{"formula": "trigonal K₂As₂SnS₆", "sg": "P3̄", "xc": "GGA-PBE", "lattice constant a [Å]": 6.783, "lattice constant c [Å]": 7.407, "experiment": "a = 6.717, c = 7.204 Å (single crystal, single-crystal X-ray diffraction)"}
{"formula": "rhombohedral Si₂C₃", "sg": "R3̄m", "case": "C-site B (next to 4 Si), 16.7% B substitution", "xc": "GGA-PBEsol", "lattice constant a [Å]": 3.000, "lattice constant c [Å]": 38.00, "mean distance from the doped site to its 4 nearest neighbours [Å]": 1.957, "change in volume per atom [%]": 3.551}
{"formula": "rhombohedral GeBiSbSe₄", "sg": "R3m", "xc": "rev-vdW-DF2", "lattice constant a [Å]": 4.065, "lattice constant c [Å]": 38.99, "density [g/cm³]": 6.421, "mean distance to the nearest neighbour [Å]": 2.824, "mean spacing of the layers [Å]": 12.99}
{"formula": "tetragonal SiC", "sg": "I4̄m2", "case": "Si-site In, (001)-oriented, in-plane biaxial strain of -1.2%, 1 of 16 sites doped", "xc": "GGA-PBE", "lattice constant a [Å]": 3.060, "lattice constant c [Å]": 4.500, "mean distance from the doped site to its 4 nearest neighbours [Å]": 2.135, "change in volume per atom [%]": 1.966}
{"formula": "delafossite PtCoO₂", "case": "Co-site Ga, substituted fraction x = 1/7", "xc": "GGA-PBE", "lattice constant a [Å]": 2.868, "lattice constant c [Å]": 17.98, "mean distance from the doped site to its 6 nearest neighbours [Å]": 1.971, "change in volume per atom [%]": 1.478}
{"formula": "ilmenite-type NiTiO₃", "case": "Ni-site Fe, 25% Fe substitution", "xc": "r²SCAN", "remark": "not the ground state", "lattice constant a [Å]": 5.044, "lattice constant c [Å]": 13.73, "mean distance from the doped site to its 6 nearest neighbours [Å]": 2.087, "change in volume per atom [%]": 0.782}
{"formula": "demicheleite-(Cl) (BiSCl)", "sg": "Pnma", "xc": "r2SCAN+D3(BJ)", "lattice constant a [Å]": 7.808, "lattice constant b [Å]": 3.989, "lattice constant c [Å]": 9.920, "density [g/cm³]": 5.945, "mean distance to the nearest neighbour [Å]": 2.712, "mean distance from Cl to its 2 nearest neighbours [Å]": 2.908, "experiment": "a = 7.751, b = 3.995, c = 9.992 Å (diffraction, on the paper's own axes), density 6.04 g/cm³ (298 K, X-ray)"}
{"formula": "trigonal TiSnSe₄", "sg": "P3m1", "case": "Sn-site Cr, substituted fraction x = 1/4", "xc": "rVV10", "lattice constant a [Å]": 3.731, "lattice constant c [Å]": 12.11, "mean distance from the doped site to its 6 nearest neighbours [Å]": 2.553, "change in volume per atom [%]": -3.488}